Computed values

compound  space group  case  theory  remark  result  observed
tetragonal Sn₂CO₂  I4̄m2  3 GPa  HSE06  -  theoretical minimum direct band gap 1.491 eV  -
cubic RuTe₂  -  -  AM05  without LO-TO splitting  highest phonon wavenumber at q = 0 (without LO–TO splitting) 237 cm⁻¹  highest zone-centre phonon = 247 cm⁻¹ (single crystal, 80 K, far-infrared reflectance peak)
YCd2  P6/mmm  +1.5% biaxial strain in the (11-20) plane  PBE  -  DOS near EF (about ±0.2 eV) 0.742 states/eV per atom; average electron speed at the Fermi level 5.198 10⁵ m/s; E_strain 3.422 meV/atom; average in-plane stress (tensile positive) 1.599 GPa  -
rhombohedral Ge₂SSe  R3̄m  -  r2SCAN  -  lattice constant a 3.893 Å; cell length c 19.05 Å; crystallographic density Dx 5.106 g/cm^3; mean nearest-neighbour distance 2.734 Å  -
monoclinic Hf₂ZrSe₅Te  Cm  -  PBE+D3(BJ)  -  V/N 25 Å³ per atom  -
tetragonal BaCaTiSnO₆  I4̄  -  MACE-MPA-0+D3(BJ) (machine-learned potential)  -  lowest ω_opt(Γ) (< 0 if imaginary) -89.94 cm⁻¹  -
trigonal Cu₂InGaO₄  P3̄m1  3 GPa  MACE-MPA-0 (machine-learned potential)  -  V/N 13 Å³ per atom  -
orthorhombic GaB₃As₃Sb  Pmm2  -  MACE-MPA-0 (machine-learned potential)  -  E_f 0.1 eV/atom  -
Ni2AsBi  P-6m2  -  PET-MAD-S 1.6 (machine-learned potential)  -  V/N 17 Å³ per atom  -
rhombohedral ScAlP₂  R3m  -  rSCAN  doubtful: it includes the strain energy of another functional's geometry  E_f -0.9 eV/atom  -
PdPtSe2S2  -  sheet, +2.25% uniaxial strain along a shortest lattice vector  HSE06@PBE  -  VBM depth below vacuum 6.0 eV  -
orthorhombic GeSnO₄  Cmmm  +3% uniaxial deformation along [010], cell otherwise fixed  LDA  without LO-TO splitting  highest phonon wavenumber at q = 0 (without LO–TO splitting) 759 cm⁻¹  -
Zn2SnSiO6  R3  +1% biaxial strain in the (11-20) plane  HSE06@PBE  -  theoretical band-gap energy 3.9 eV  -
Mg2ZnO3  I4/mmm  +0.75% biaxial strain in the (001) plane  rigid-ion Morse (force field)  -  E_strain 1.045 meV/atom; average in-plane stress (tensile positive) 2.340 GPa  -
rhombohedral In₃Ga₂Sb₅  R3m  (0001)-plane biaxial strain: +1.5%, cell clamped out of plane  PBEsol  -  theoretical band-gap energy 0.0 eV  -
monoclinic ZrTi₃Si₄  Pm  -  r2SCAN+rVV10  -  DOS near EF (about ±0.2 eV) 0.279 states/eV per atom  -
trigonal Mg₄SeTe₃  P3m1  (0001) in-plane biaxial strain of -0.75%  PBE  -  V/N 32 Å³ per atom  -
trigonal In₃Ga₄AlSe₈  P3m1  uniaxial strain ∥ [11̄00]: +2%  PBE+D3(BJ)  -  harmonic mean of the directional hole effective masses 0.169 m_0; E_strain 2.171 meV/atom; longitudinal stress in uniaxial tension (+) or compression (−) 1.384 GPa  -
orthorhombic NaFeMnO₄  Imma  -  r2SCAN  -  maximum spin magnetic moment on a single atom 4.100 μ_B  -
cubic Fe₃RhN  Pm3̄m  (111) in-plane biaxial strain of +1.6%  WC  -  theoretical band-gap energy 0.0 eV  -
rhombohedral Mo₆InS₈  R3̄  (0001) in-plane biaxial strain of -1.5%  RPBE  doubtful  DOS near EF (about ±0.4 eV) 0.529 states/eV per atom  -
Mo3WS8  Imm2  +1.5% biaxial strain in the (010) plane, other dimensions held  PBE+D3(BJ)  -  harmonic mean of the directional hole effective masses 0.655 m_0; E_strain 6.478 meV/atom; average in-plane stress (tensile positive) 4.116 GPa  -
Zr₄S₅Se₃  -  nanosheet, isotropic in-plane strain of +0.8%  LDA  doubtful  CBM effective mass 0.44 m_0  -
WTaSTe₃  -  nanosheet  PBEsol  -  mean nearest-neighbour distance 2.559 Å; vertical distance between the top and bottom atoms 3.770 Å; lattice constant a 3.495 Å; b-axis length 6.020 Å; mean bond length between the Ta site and its 6 nearest neighbours 2.668 Å  -
cubic perovskite LiBaF₃  -  shear strain of +4.5% between the [110] and [001] directions  MACE-MPA-0+D3(BJ) (machine-learned potential)  -  lowest ω_opt(Γ) (< 0 if imaginary) 113.8 cm⁻¹  -
monoclinic NbMoPt₂  Pm  (001) in-plane biaxial strain of +2%  r2SCAN  -  longest Nb–neighbour distance in the first coordination sphere 2.936 Å; strain along the (001) plane normal -1.930 %  -
La2CoAlO6  P4/mmm  -  PBEsol  doubtful  maximum spin magnetic moment on a single atom 1.016 μ_B  -
Ge2V2O5  P-3m1  -  rev-vdW-DF2  -  magnetic moment 0.3 μ_B/atom  -
rhombohedral Li₃Os₃PdO₈  R3̄m  -  PBEsol  doubtful: two programs disagree under PBEsol  DOS near EF (about ±0.4 eV) 0.525 states/eV per atom  -
hexagonal Fe₂SSe  P6̄m2  2 GPa  r2SCAN+SOC  -  V/N 13 Å³ per atom  -
NbVN2  P3m1  -  PBEsol  -  DOS near EF (about ±0.2 eV) 0.531 states/eV per atom; average electron speed at the Fermi level 2.686 10⁵ m/s  -
Sr2ScTaO6  P4/mmm  +5.4% shear strain between [110] and [001]  PBEsol  doubtful  CBM effective mass 0.43 m_0  -